DFT results

1. thortveitite-type In2Ge2O7 (C2/m), (110) surface, 5.2 Å film: DFT-LDA CBM depth below vacuum 6.21 eV
2. CdCl2 (cadmium chloride), indium dopant on a cadmium site (In_{Cd}) in a sheet, 14.3% In: DFT (PBEsol) CBM depth below vacuum 5.06 eV
3. GaAl3P2Sb2 (R3m, #160), (11-20) surface plane, 6.2 Å film: DFT (PBE) CBM depth below vacuum 4.88 eV
4. CoC2N2S2 (C2/m, #12), 2D form, 1 layer: r2SCAN+rVV10 (remark: doubtful) CBM depth below vacuum 5.18 eV
5. InGaS3 (R32, #155), (10-10) surface plane, 5.5 Å film: DFT (PBE) CBM depth below vacuum 4.40 eV
6. MoWTe4 (C2/m, #12), 2D form, 2 layers: r2SCAN+rVV10 CBM depth below vacuum 3.83 eV
7. W2MoS6, 2D form: revPBE CBM depth below vacuum 3.94 eV
8. HfZrO4 (HZO) (I4_1/a, #88), (110) surface plane, 7.1 Å film: DFT (PBEsol) CBM depth below vacuum 2.33 eV
9. KF (potassium fluoride) (Fm-3m, #225), (001) surface plane, 15.9 Å film: DFT-LDA CBM depth below vacuum 0.93 eV
10. In2Ga2AlP5 (Imm2), (010) surface, 6.0 Å film: TPSS CBM depth below vacuum 4.92 eV
11. ZnSiCS (R3m, #160), (11-20) surface plane, 8.2 Å film: DFT (PBEsol) CBM depth below vacuum 4.11 eV
12. orthorhombic GeS (Pnma), sheet, 2 layers: rev-vdW-DF2 CBM depth below vacuum 3.70 eV [experimental value: GeS (Pnma): electron affinity 4.11 eV (photoemission ionisation energy minus band gap)]
13. TiSiC2 (P3m1, #156), (11-20) surface plane, 8.1 Å film: DFT (PBE) CBM depth below vacuum 3.33 eV
14. HfSn3Se6S2, 2D form: DFT (r2SCAN) CBM depth below vacuum 5.80 eV
15. InTe (R3m), sheet, 2 layers: r2SCAN+D3(BJ) CBM depth below vacuum 3.88 eV
16. GaN (gallium nitride), (10-10)-cut slab, about 14 Å thick, with In for the outermost Ga: DFT (PBE) CBM depth below vacuum 4.16 eV
17. 3R-molybdenum diselenide (R3m, #160), 2D form, 5 layers: optB88-vdW (remark: doubtful) CBM depth below vacuum 4.22 eV
18. antifluorite magnesium stannide (Fm-3m, #225), (111) surface plane, 7.9 Å film: revPBE CBM depth below vacuum 3.09 eV
19. monoclinic ZrO2 (P21/c), (010) surface, 13.1 Å film: DFT (PBE) CBM depth below vacuum 1.65 eV [experimental value: ZrO2 (phase not stated): electron affinity 2.5 eV]
20. SnGe3 (P-3m1, #164), (10-10) surface plane, 14.4 Å film, hydrogen-capped: DFT-LDA CBM depth below vacuum 3.79 eV
21. BeTe (beryllium telluride) (F-43m, #216), (110) surface plane, 9.9 Å film: DFT (PBE) CBM depth below vacuum 3.72 eV
22. CdHg2SeTe2 (P3m1, #156), (11-20) surface plane, 6.9 Å film: DFT (r2SCAN) CBM depth below vacuum 4.04 eV
23. InGaAlAs3 (P6_3mc, #186), (10-10) surface plane, 7.1 Å film: DFT-LDA CBM depth below vacuum 4.07 eV
24. LiBiO3 (R-3c), (11-20) surface, 5.5 Å film: DFT (PBE) CBM depth below vacuum 6.55 eV
25. GeSi3 (P3m1, #156), (11-20) surface plane, 9.6 Å film, hydrogen-capped: DFT (PBE) CBM depth below vacuum 3.29 eV
26. MgSiN2, (110) film, about 10 Å thick (on the ordered crystal's own axes), with Ge for the outermost Mg: DFT (PBE) CBM depth below vacuum 3.22 eV
27. tetragonal tin monoxide, 2D form, 2 layers: PBE+D3(BJ) CBM depth below vacuum 3.49 eV [experimental value: SnO (P4/nmm): electron affinity 3.8 eV (printed film about 4 nm thick, UPS)]
28. GaAs (gallium arsenide), (110) surface plane, 4.1 Å film: WC+SOC CBM depth below vacuum 3.78 eV [experimental value: electron affinity 4.07 eV (single crystal, (110) face, photoelectric threshold minus gap)]
29. SnGeSSe (P2_1/m, #11), 2D form, 2 layers: DFT-LDA CBM depth below vacuum 4.11 eV
30. PbCl2-type barium chloride, (001) surface plane, 18.7 Å film: PBEsol+D3 CBM depth below vacuum 1.59 eV
31. alpha-tin selenide (Pnma, #62), 2D form, 3 layers: rVV10 CBM depth below vacuum 3.82 eV [experimental value: SnSe (orthorhombic (GeS-type, Pnma)): electron affinity 4.03 eV ((100) face, photoemission plus optical absorption)]
32. Li3Sb (lithium antimonide) (P6_3/mmc, #194), (11-20) surface plane, 6.8 Å film: HSE06@PBE CBM depth below vacuum 3.14 eV [experimental value: Li3Sb (hexagonal, P63/mmc): electron affinity 2.9 eV (n-type photocathode)]